According to Stillinger-Weber (force field), ordered Zn0.5Hg0.5S (Pmn2_1) (+1.5% biaxial strain in the (001) plane, other dimensions held) has a lowest zone-center optical phonon frequency (negative if imaginary) of 36.10 cm⁻¹.
According to PBEsol, AlC2Zr5 (P-6m2) has an E_form of -0.60 eV per atom.
At the r²SCAN+D3(BJ) level, F3HSi (Cmc2_1) (at 1.5 GPa) shows a calculated min. direct gap of 9.066 eV.
According to SevenNet-l3i5 (machine-learned potential), CdInNiPd (F-43m) has a G_VRH of 11.99 GPa, a polycrystalline Young's modulus (Hill) of 34.84 GPa, an elastic stiffness coefficient c11 of 122.7 GPa, an elastic stiffness coefficient c12 of 122.3 GPa, an elastic stiffness coefficient c44 of 39.04 GPa and a Poisson's ratio (Hill) of 0.453.
At the N12 level, CaO (+1.6% biaxial strain in the (111) plane) shows a calculated energy gap of 3.60 eV. Experiment gives unstrained CaO (Fm-3m) an optical gap of 6.9 eV (at an unstated temperature).
According to PBEsol, MgPt2ScY (I-4m2) (+1.5% biaxial strain in the (001) plane, other dimensions held) has a lowest zone-center optical phonon frequency (negative if imaginary) of 55.46 cm⁻¹.
According to LDA, CrRh2 (P6_3/mmc) has a DOS within ~0.2 eV of EF of 0.783 states/eV per atom.
At the PBEsol+DMFT level, CoAuCu (P3m1) (+2% biaxial strain in the (11-20) plane) shows a maximum dynamically screened moment of a d shell in the paramagnetic state of 1.582 Bohr magnetons, a largest unscreened (instantaneous) d-shell local moment of 1.854 Bohr magnetons and a mass enhancement m*/m of 6.459.
At the r²SCAN level, Fe6Ge2La3Si (C2/m) shows an atomic volume of 19.3 A^3/atom.
At the HSE06 level, AuMg3Pt2 (P4/mmm) (at 3 GPa) shows a calculated energy gap of 0.00 eV.
According to MACE-MPA-0 (machine-learned potential), LaTi2Mn3 (P4/mmm) has a lowest zone-center optical phonon frequency (negative if imaginary) of 53.78 cm⁻¹.
According to HSE06, Ga6MgTi (P4/mmm) has a calculated energy gap of 0.00 eV.